Formula & Symmetry & System & experimental value & Theory & Atomic volume [Å^3/atom] \\
\hline
SrLaNi₈B₂ & P6/mmm & - & - & r2SCAN & 12.8 \\
TaFe₃ & Cmcm & - & - & r2SCAN & 12.9 \\
Ga6Se & Pbcm & - & - & r2SCAN & 24.6 \\
FeF3 & Pmma & - & FeF3 (R-3c): volume 12.98 Å³/atom (diffraction) & HSE06 & 14.8 \\
Fe3SnSi & P-6m2 & - & - & r2SCAN & 14.5 \\
TiMoC₂ & R-3m & - & - & r2SCAN & 10.3 \\
TaCoRu2 & P4/mmm & - & - & r2SCAN & 14.2 \\
ordered Cd₀.₅Zn₀.₅S & Pmc2₁ & - & - & HSE06 & 22.6 \\
GaP₃N₆ & P2₁/c & - & - & r2SCAN+rVV10 & 10.6 \\
NbCo2As3 & P-6m2 & no spin & - & r2SCAN+rVV10 & 14.7 \\
SrLa₃SbSe₄ & Pnma & - & - & r2SCAN & 32.5 \\
MnGaSi & P4/mmm & - & - & r2SCAN & 13.6 \\
PtTi₂O₆ & P2₁/c & - & - & r2SCAN & 10.4 \\
B₁₄C & P1 & - & - & SCAN & 7.3 \\
TeSeO & P2₁ & - & - & r2SCAN+rVV10 & 22.2 \\
CuInZrTe₄ & Cm & - & - & r2SCAN+rVV10 & 30.1 \\
Mg₂In₅Sb₇ & Imm2 & - & - & r2SCAN+rVV10 & 34.3 \\
Cu₅(BO₃)Se & R32 & - & - & r2SCAN+rVV10 & 12.3 \\
Nd2Zr3N3 & P21/m & - & - & r2SCAN & 17.5 \\
PbZn(OH)₆ & R-3 & - & - & r2SCAN+rVV10 & 8.7 \\
Sn₅Te₄ & Cm & - & - & r2SCAN+rVV10 & 32.3 \\
SrCeMnCrO6 & Pc & - & - & r2SCAN+U & 11.7 \\
GeSb2Se7 & P-1 & - & - & r2SCAN+rVV10 & 27.0 \\
Ba₃Mn₄Hg₂As₄ & C2/m & - & - & r2SCAN & 25.2 \\